{"formula": "monoclinic PdCu2F6", "sg": "P21/c, No. 14", "xc": "DFT-r2SCAN", "net magnetization [μB per atom]": 0.00}
{"formula": "TaSe2", "sg": "Pnma", "xc": "DFT-PBE", "average volume per atom [A^3/atom]": 19.6, "experiment": "TaSe2 (P63/mmc): volume = 21.67 Å³/atom (diffraction)"}
{"formula": "orthorhombic Ga2PdEr", "sg": "Cmcm, No. 63", "xc": "DFT-PBE", "average volume per atom [A^3/atom]": 18.4}
{"formula": "cubic WSrBa2O6", "sg": "Fm-3m, No. 225", "xc": "DFT-r2SCAN", "ion-clamped dielectric constant (r²SCAN)": 4.10}
{"formula": "orthorhombic Sc2RbF7", "sg": "Cmmm, No. 65", "xc": "r2SCAN+rVV10", "average volume per atom [A^3/atom]": 14.1}
{"formula": "NaLi3(SO4)2", "sg": "C2", "xc": "DFT-HSE06", "formation enthalpy [eV per atom]": -1.92}
{"formula": "orthorhombic Au2Cs2ICl5", "sg": "Pmm2, No. 25", "xc": "r2SCAN+rVV10", "formation enthalpy [eV per atom]": -1.23}
{"formula": "trigonal EuLa3O4Se2", "sg": "P3m1, No. 156", "xc": "DFT-r2SCAN", "computed Eg [eV]": 0.00}